Calculated properties

compound, symmetry, case, observed, theory, result
L10 ZnPd, -, "+2% strain along [100], no Poisson relaxation", -, PW91, lowest optical phonon frequency at Γ (imaginary shown as negative) 149.9 cm^-1
SiC, "Amm2, No. 38", (001) plane strained biaxially by +1%, -, Tersoff (force field), lowest optical phonon frequency at Γ (imaginary shown as negative) 276.1 cm^-1
Pb2SSe, "P4/nmm, No. 129", -, -, r2SCAN+rVV10, lowest optical phonon frequency at Γ (imaginary shown as negative) 13.49 cm^-1
GaInAs2, "P3m1, No. 156", -, -, PET-MAD-S 1.6 (machine-learned potential), lowest optical phonon frequency at Γ (imaginary shown as negative) 54.01 cm^-1
Cu4CdO5, "Cm, No. 8", -, -, PET-OMat-S (machine-learned potential), lowest optical phonon frequency at Γ (imaginary shown as negative) 59.89 cm^-1
SiGe, "P6_3mc, No. 186", (0001) plane strained biaxially by -3%, -, DFT-PBEsol, lowest optical phonon frequency at Γ (imaginary shown as negative) 50.00 cm^-1
ScInN2, "P4/mmm, No. 123", constrained to the YScN2 lattice, -, PET-MAD-S 1.6 (machine-learned potential), lowest optical phonon frequency at Γ (imaginary shown as negative) 124.2 cm^-1
SnZrSr2O6, "Amm2, No. 38", -, -, DFT-PBEsol, lowest optical phonon frequency at Γ (imaginary shown as negative) 25.06 cm^-1
CuScOS, "Pmm2, No. 25", -, -, DFT-r2SCAN, lowest optical phonon frequency at Γ (imaginary shown as negative) 112.0 cm^-1
α-Sn, "Fd-3m, No. 227", (001) plane strained biaxially by +1.5%, -, GFN1-xTB (tight binding), lowest optical phonon frequency at Γ (imaginary shown as negative) 208.1 cm^-1
α-NaH2N, "Fddd, No. 70", "+4.5% strain along [001], no Poisson relaxation", -, DFT-PBEsol, lowest optical phonon frequency at Γ (imaginary shown as negative) -40.25 cm^-1; mean electronic dielectric constant ε∞ 2.594; zero-frequency electronic refractive index (directional average) 1.611
antiperovskite SnCa3O, -, -, -, MACE-MPA-0+D3(BJ) (machine-learned potential), lowest optical phonon frequency at Γ (imaginary shown as negative) 119.5 cm^-1
NbTaP2, "Imm2, No. 44", (010) plane strained biaxially by +0.5%, -, PET-OMat-S (machine-learned potential), lowest optical phonon frequency at Γ (imaginary shown as negative) 154.3 cm^-1
Mg2SrCO, "P3m1, No. 156", -, -, DFT-PBEsol, lowest optical phonon frequency at Γ (imaginary shown as negative) 128.0 cm^-1
CaMgSeTe, R3m, -, -, PET-OMat-S (machine-learned potential), lowest optical phonon frequency at Γ (imaginary shown as negative) 85.54 cm^-1
rutile GeO2, P42/mnm, -2% uniaxial strain along [100], "unstrained GeO2 (P42/mnm): electronic permittivity 4.1 (in the basal plane); unstrained GeO2 (tetragonal, rutile, P42/mnm): refractive index 2.05", DFT-PBEsol, lowest optical phonon frequency at Γ (imaginary shown as negative) 155.7 cm^-1; mean electronic dielectric constant ε∞ 4.398; zero-frequency electronic refractive index (directional average) 2.097